{"formula": "KCu(CO₃)₂", "sg": "R3̄, #148", "xc": "r²SCAN", "remark": "the magnetic order is undecided", "magnetic moment per atom [μB/atom]": 0.20}
{"formula": "Fe₇NiN₂", "sg": "Amm2, #38", "xc": "r²SCAN", "magnetic moment per atom [μB/atom]": 1.98}
{"formula": "PH₃S", "sg": "P1̄, #2", "xc": "r2SCAN+D4", "magnitude of the lattice energy [kJ/mol]": 43.1}
{"formula": "NaFe₄VO₈", "sg": "C2/m, #12", "xc": "r2SCAN+U", "magnetic moment per atom [μB/atom]": 0.14}
{"formula": "double perovskite Ca₂FeOsO₆", "xc": "PBE", "volumetric mass density [g/cm³]": 6.04, "formation energy with respect to competing phases [meV/atom]": -15, "cohesive energy per atom [eV per atom]": 5.53}
{"formula": "SrNd₂Al₂O₇", "sg": "I4/mmm, #139", "xc": "r²SCAN", "heat of formation [eV per atom]": -3.51}
{"formula": "Au₂ReBr₆", "sg": "P1̄, #2", "xc": "r2SCAN+rVV10", "magnetic moment per atom [μB/atom]": 0.00}
{"formula": "RbAlGe₂O₆", "sg": "C2, #5", "xc": "HSE06", "calculated smallest valence-to-conduction band separation at the same k-point [eV]": 5.57}
{"formula": "KSbCl6", "sg": "R-3", "xc": "PBE", "V/N [Å^3/atom]": 33.1}
{"formula": "K₇TaAs₄", "sg": "Pmn2₁, #31", "experimental value": "band gap = 1.8 eV", "xc": "HSEsol", "calculated electronic band gap [eV]": 1.79}
{"formula": "Sr₂RhSi₃", "sg": "P6/mmm, #191", "xc": "r²SCAN", "magnetic moment per atom [μB/atom]": 0.00}
{"formula": "BaSn₃S₄", "sg": "R3m, #160", "xc": "r2SCAN+rVV10", "heat of formation [eV per atom]": -1.02}
{"formula": "CoFeO₃", "sg": "R3̄, #148", "xc": "PBE", "heat of formation [eV per atom]": -1.09}
{"formula": "V2Tc2O9", "sg": "C2/m", "xc": "r2SCAN+U", "V/N [Å^3/atom]": 13.4}
{"formula": "RbLiOs₂O₆", "sg": "P3̄1m, #162", "xc": "r²SCAN", "magnetic moment per atom [μB/atom]": 0.00}
{"formula": "PbReO₃", "sg": "Pm3̄m, #221", "xc": "r²SCAN", "volumetric mass density [g/cm³]": 11.45, "formation energy with respect to competing phases [meV/atom]": 118, "cohesive energy per atom [eV per atom]": 5.15}
{"formula": "BiTeI (bismuth telluride iodide)", "sg": "P3m1, #156", "experimental value": "density = 6.91 g/cm³ (experimental density)", "xc": "rev-vdW-DF2", "volumetric mass density [g/cm³]": 6.70, "formation energy with respect to competing phases [meV/atom]": -32}
{"formula": "RbScInSe₃", "sg": "C2/m, #12", "xc": "r2SCAN+rVV10", "V/N [Å^3/atom]": 33.7}
{"formula": "ZnMnPN₃", "sg": "P2₁, #4", "xc": "r2SCAN+rVV10", "magnetic moment per atom [μB/atom]": 0.00}
{"formula": "C15 TiCo2", "sg": "Fd-3m", "xc": "r²SCAN", "largest local moment [μ_B]": 1.54, "net magnetization [T]": 0.64, "absolute spin polarisation at the Fermi level [%]": 18}
{"formula": "PbVOF5", "sg": "Ima2", "xc": "PBE", "magnetic moment per atom [μB/atom]": 0.00}
{"formula": "antiperovskite Fe₃PtN", "xc": "r2SCAN+rVV10", "calculated electronic band gap [eV]": 0.00}
{"formula": "Na₅IO₆", "sg": "C2/m, #12", "xc": "PBE", "volumetric mass density [g/cm³]": 3.61, "formation energy with respect to competing phases [meV/atom]": -274, "cohesive energy per atom [eV per atom]": 3.41}
{"formula": "K₂AuSb", "sg": "Cmcm, #63", "xc": "HSE06", "calculated electronic band gap [eV]": 1.46}
{"formula": "MgBe3Si4N8", "sg": "P21", "xc": "PBEsol", "V/N [Å^3/atom]": 8.9}
{"formula": "BiB₃O₃S₃", "sg": "R3, #146", "xc": "HSE06+D3", "calculated electronic band gap [eV]": 2.39}
{"formula": "PtGeTe3", "sg": "R3m", "xc": "r2SCAN+rVV10", "magnetic moment per atom [μB/atom]": 0.00}
{"formula": "Lu₂BeZrO₆", "sg": "Cmc2₁, #36", "xc": "HSE06", "magnetic moment per atom [μB/atom]": 0.00}
{"formula": "V₄Cr₃Sn", "sg": "Im3̄m, #229", "xc": "PBE", "magnetic moment per atom [μB/atom]": 0.00}
{"formula": "MnSiO₄", "sg": "Cmmm, #65", "xc": "r2SCAN+U", "largest local moment [μ_B]": 2.51, "net magnetization [T]": 0.00, "energy of the lowest non-ferromagnetic order relative to the ferromagnetic state [meV per magnetic atom]": -16}
{"formula": "Mg₂CrWO₆", "sg": "R3, #146", "xc": "PBE", "largest local moment [μ_B]": 2.64, "net magnetization [T]": 0.43, "absolute spin polarisation at the Fermi level [%]": 97, "energy of the lowest non-ferromagnetic order relative to the ferromagnetic state [meV per magnetic atom]": 6.6}
{"formula": "Ti₂Te₃", "sg": "P3̄m1, #164", "xc": "r2SCAN+rVV10", "remark": "the magnetic order is undecided", "magnetic moment per atom [μB/atom]": 0.00}